## InLiCs$_{2}$Cl$_{6}$ (No. 166)
DFT-r2SCAN results
volume: 28.2 Å³/atom
expt.: volume = 28.02 Å³/atom (diffraction)

## TaNb (No. 65)
PET-OMAD-S (machine-learned potential) results
volume: 17.6 Å³/atom

## SnCs$_{2}$I$_{6}$ (No. 225)
DFT-r2SCAN results
volume: 46.2 Å³/atom
expt.: volume = 43.67 Å³/atom (293 K, diffraction)

## Ga2S2Se (Cc)
DFT-PBEsol results
volume: 22.5 Å³/atom

## WIrO$_{5}$ (No. 38)
SevenNet-l3i5 (machine-learned potential) results
volume: 13.5 Å³/atom

## TaVC$_{2}$ (No. 123)
DFT-r2SCAN results
volume: 10.2 Å³/atom

## In$_{4}$P$_{3}$As (No. 8)
DFT-PBEsol results
volume: 25.9 Å³/atom

## pyrite PdSe$_{2}$
DFT-r2SCAN results
volume: 20.2 Å³/atom
expt.: PdSe2 (Pbca): volume = 21.20 Å³/atom (diffraction)